Calculated properties

compound & space group & case & theory & remark & result & measured \\
\hline
tetragonal HfTiO$_4$ & I$\bar{4}$m2 & - & PBEsol & doubtful & m$_h$* (harmonic average over directions) 2.449 m0 & - \\
PdTeSe & P3m1 & - & r2SCAN & - & near-Fermi-level density of states (DOS, window half-width ≈ 0.2 eV) 0.405 states/eV per atom; mean Fermi speed 5.989 10⁵ m/s & - \\
orthorhombic TiTaAl$_4$ & Imma & neutral missing Al atom (VAl) (site 1 of 4), 24-atom cell & PBEsol & - & average nearest-neighbor outward relaxation at the defect site -0.049 Å; maximum host-atom displacement Δr$_{max}$ 0.138 Å & - \\
trigonal ScCuS$_2$ & P3m1 & - & HSEsol & - & theoretical band gap 1.79 eV & band gap 2.05 eV (powder, diffuse reflection spectroscopy) \\
orthorhombic HfScGaAl & Imma & - & PBE & doubtful: the cell and its end members may not have kept one structure & mixing energy relative to Sc$_2$GaAl and Hf$_2$GaAl in the Cmmm structure 33.28 meV atom⁻¹ & - \\
Mo2AsP & Pmn21 & (100) surface, 6.6 Å film & MACE-MPA-0 (machine-learned potential) & - & E$_{surf}$ 1.72 J m-2 & - \\
monoclinic SiC & Cm & - & MACE-MPA-0 (machine-learned potential) & - & formation enthalpy 0.39 eV per atom & SiC (β, cubic, F-43m): formation enthalpy -65.3 kJ/mol (298 K) \\
orthorhombic Cu$_2$AlInF$_8$ & Immm & - & r2SCAN & - & theoretical band gap 0.00 eV & - \\
cubic Ta$_3$Mo & Fm$\bar{3}$m & - & PBEsol & - & mass per unit volume 15.63 g/cm³; ⟨d$_{NN}$⟩ 2.804 Å; lattice constant a 6.475 Å; mean Mo–neighbor distance (8 nearest neighbors) 2.804 Å; mean Ta–neighbor distance (8 nearest neighbors) 2.804 Å & - \\
beta-Ga$_2$O$_3$(100) slab & - & 6.1 Å film & PW91 & - & ionisation energy 7.10 eV & - \\
monoclinic InGaN$_2$(010) slab & Cm & 10.1 Å film & PET-OMAD-S (machine-learned potential) & - & E$_{surf}$ 1.55 J m-2 & - \\
poitevinite (H$_2$CuSO$_5$) & - & N substituting for O (NO) (site 2 of 5), 10% N & LDA+U & - & net magnetic moment of the simulation cell (spin only) 1 μ_B; largest local magnetic moment (spin contribution) 0.741 μ_B & - \\